Computed values

cubic ZrTiMn2 intermetallic (space group Fm-3m, No. 225)
functional: r2SCAN
largest atomic moment: 3.22 μB
magnetisation: 0.66 T
size of the spin polarisation at Fermi level: 63 %

Fe3In (space group Pm-3m)
functional: r2SCAN
largest atomic moment: 2.77 μB
magnetisation: 1.62 T
size of the spin polarisation at Fermi level: 37 %
lead of parallel spins over the best other order: 129 meV per magnetic atom

zinc-blende chromium nitride
functional: r2SCAN
largest atomic moment: 1.80 μB
magnetisation: 1.17 T
size of the spin polarisation at Fermi level: 3 %
lead of parallel spins over the best other order: 50 meV per magnetic atom
observed: CrN (orthorhombic antiferromagnetic, Pnma): ordered moment 2.36 μB (for Cr, neutron diffraction)

hexagonal scandium iridium boride (Sc6Ir2B) (space group P-62m, No. 189)
functional: r2SCAN
largest atomic moment: 0.19 μB
magnetisation: 0.11 T
size of the spin polarisation at Fermi level: 38 %
lead of parallel spins over the best other order: 15 meV per magnetic atom